B-type samarium sesquioxide, structure relaxed at the r²SCAN level by B3LYP (remark: 4f levels left out) -> theoretical band gap 5.66 eV [observed: Sm2O3 (B-form, C2/m): optical gap 5.04 eV (film, 298 K, UV absorption edge)]
orthorhombic bismuth tetrathiophosphate (Ibca) by HSEsol -> theoretical band gap 2.24 eV
rhombohedral thallium bismuth disulfide (R$\bar{3}$m), after r2SCAN+rVV10 structural relaxation by G₀W₀@r2SCAN -> theoretical band gap 0.93 eV [observed: band gap 0.4 eV]
cubic SrF2 (Fm-3m), on the r2SCAN structure by DD-RSH-CAM with spin-orbit coupling -> theoretical band gap 13.03 eV
demicheleite-(Cl) (bismuth thiochloride), after r2SCAN+rVV10 structural relaxation by PBE0 (remark: it relaxed far from the starting structure) -> theoretical band gap 3.23 eV [observed: band gap 1.89 eV (SbSI type)]
marcasite-type osmium diantimonide, structure relaxed at the r²SCAN level by DD-RSH-CAM with spin-orbit coupling -> theoretical band gap 0.75 eV [observed: band gap 0.21 eV (powder, 298 K, diffuse reflectance)]
Pb2O3 (P21/c) by LDA -> theoretical band gap 1.13 eV
Ga2SnGeS6 (Fdd2), on the r2SCAN+rVV10 structure by HISS -> theoretical band gap 2.60 eV